DFT results

Task: estimate the r²SCAN result for PdPtAgGa (I4/mmm).
Answer: electronic density of states near the Fermi level (within about 0.4 eV) 0.260 states/eV per atom, maximum phonon frequency at Γ (simulation cell) 223.7 cm^-1 and Pt<sub>2</sub>AgGa–Pd<sub>2</sub>AgGa mixing energy (P4/mmm endmembers as reference) -15.60 meV atom⁻¹

Task: estimate the r2SCAN+rVV10 result for Ni<sub>2</sub>In<sub>3</sub> (P-3m1) (+1% equibiaxial strain in (11-20)).
Answer: cell volume per atom 17.6 Å^3/atom
In the lab, unstrained Ni2In3 (P-3m1) shows a volume of 17.65 Å³/atom (diffraction).

Q: What does HSE give for zinc metagermanate (R-3) (at the lattice parameters of ZnHfO<sub>3</sub>)?
A: The calculated direct band gap is 2.687 eV.

Q: What does MACE-MPA-0 (machine-learned potential) give for AuCaBi (F-43m) (remark: without LO-TO splitting)?
A: The highest optical phonon frequency at Γ is 161 cm^-1.

Task: estimate the TM result for Hf2Zr3NbN6 (P-62m).
Answer: cell volume per atom 11.6 Å^3/atom

Q: What does GGA-PBEsol give for TaNiAl<sub>2</sub> (P4/mmm)?
A: The electronic density of states near the Fermi level (within about 0.2 eV) is 0.459 states/eV per atom, the average Fermi velocity is 4.173 10⁵ m/s, the VRH shear modulus G is 87.06 GPa, the E<sub>VRH</sub> is 223.2 GPa, the elastic modulus C<sub>11</sub> is 301.4 GPa and the elastic modulus C<sub>12</sub> is 91.24 GPa.

Q: What does GGA-PBEsol give for Nb5Ir (Cmmm)?
A: The Debye temperature derived from elastic moduli is 343.1 K.

Q: What does GW (G0W0 from HSE06) give for Li3PSSe3 (Cm)?
A: The calculated direct band gap is 4.094 eV.

Task: estimate the r²SCAN result for RbLiZrF<sub>6</sub> (P312).
Answer: cell volume per atom 17.2 Å^3/atom

Task: estimate the r²SCAN result for MgY<sub>3</sub>N (Pm-3m) (-3% equibiaxial strain in (001)) (remark: without LO-TO splitting).
Answer: highest optical phonon frequency at Γ 388 cm^-1

Q: What does B1WC give for beryllium sulphide (P-3m1)?
A: The calculated direct band gap is 5.801 eV.

Task: estimate the BEEF-vdW result for Li<sub>2</sub>CaTiO<sub>4</sub> (I-42m).
Answer: cell volume per atom 11.7 Å^3/atom

Q: What does DFT-LDA give for CuHg<sub>2</sub>AlSe<sub>4</sub> (I-42m) (remark: without LO-TO splitting)?
A: The highest optical phonon frequency at Γ is 350 cm^-1.

Q: What does HSE06+D3(BJ) give for zirconium(IV) sulfide (R-3m) (under 0.5 GPa pressure)?
A: The cell volume per atom is 21.6 Å^3/atom.

Q: What does WC give for Rb<sub>2</sub>NaAuO (P4/mmm)?
A: The calculated direct band gap is 0.730 eV.

Q: What does GGA-PBEsol give for Hf<sub>2</sub>Ti<sub>3</sub>Mn (R-3m)?
A: The elastic modulus C<sub>33</sub> is 216.7 GPa, the elastic modulus C<sub>44</sub> is 34.08 GPa, the isotropic Poisson ratio (VRH) is 0.349, the v<sub>L</sub> (polycrystal) is 4.582 km s⁻¹, the polycrystalline shear wave velocity is 2.205 km s⁻¹ and the Debye temperature derived from elastic moduli is 288.1 K.

Q: What does PET-OMat-S (machine-learned potential) give for InGa4AsP4 (R3m)?
A: The cell volume per atom is 22.5 Å^3/atom.

Task: estimate the SCAN+rVV10 result for GaSb<sub>4</sub>P<sub>2</sub>As<sub>3</sub> (I-4m2).
Answer: electronic density of states near the Fermi level (within about 0.2 eV) 0.326 states/eV per atom

Q: What does r²SCAN give for TaCu3 (Pm-3m) (on the lattice of VCu3)?
A: The average distance from each atom to its closest neighbor is 2.611 Å and the average of the 12 shortest interatomic distances from the Ta site is 2.611 Å.

Task: estimate the TASK result for NaLaGeO<sub>4</sub> (P4/nmm).
Answer: calculated direct band gap 3.692 eV

Q: What does MS-PBEl give for Bi2InTeSe3Cl (Cm) (remark: doubtful: it includes the strain energy of another functional's geometry)?
A: The Bi<sub>2</sub>InSe<sub>4</sub>Cl–Bi<sub>2</sub>InTe<sub>4</sub>Cl mixing energy (C2/m endmembers as reference) is -5.580 meV atom⁻¹.

Q: What does GGA-PBEsol give for ZrSiC<sub>2</sub> (P6<sub>3</sub>mc)?
A: The Debye temperature derived from elastic moduli is 448.6 K.

Q: What does optPBE-vdW give for dipotassium diselenide (P6<sub>3</sub>/mmc) (at the lattice parameters of KTe)?
A: The calculated energy gap is 0.86 eV.

Task: estimate the r2SCAN+SOC result for K<sub>2</sub>CrH<sub>5</sub> (P4/mmm) (remark: not the ground state).
Answer: calculated energy gap 1.86 eV

Q: What does DSH give for In3ScO6 (R-3)?
A: The calculated direct band gap is 4.745 eV.

Q: What does WC give for BaGa<sub>2</sub>Te<sub>4</sub> (P4/nbm)?
A: The cell volume per atom is 34.0 Å^3/atom.

Task: estimate the GGA-PBEsol result for Mg<sub>4</sub>NiTl (I422) (remark: without LO-TO splitting).
Answer: highest optical phonon frequency at Γ 269 cm^-1

Task: estimate the GGA-PBEsol result for Sr<sub>2</sub>MnSnO<sub>6</sub> (I4/m) (-1.2% equibiaxial strain in (001)) (remark: without LO-TO splitting).
Answer: highest optical phonon frequency at Γ 770 cm^-1

Q: What does GGA-PBEsol give for BaCaAuSb (F-43m)?
A: The compression modulus is 43 GPa.

Q: What does GGA-PBEsol give for Sn<sub>3</sub>GeO<sub>8</sub> (Immm)?
A: The ΔH<sub>f</sub> is -1.71 eV/atom.

Q: What does AM05 give for LaPdP (F-43m)?
A: The hole effective mass (harmonic mean over directions) is 0.204 m₀, the VRH shear modulus G is 7.47 GPa, the E<sub>VRH</sub> is 21.85 GPa, the elastic modulus C<sub>11</sub> is 146.0 GPa and the elastic modulus C<sub>12</sub> is 75.24 GPa.

Task: estimate the DFT-LDA result for wurtzite GaAs (P63mc) (+1.5% biaxial strain in the (11-20) plane).
Answer: energy difference ΔE with respect to the unstrained lattice 4.906 meV atom⁻¹ and mean in-plane stress σ<sub>∥</sub> (positive = tensile) 2.345 GPa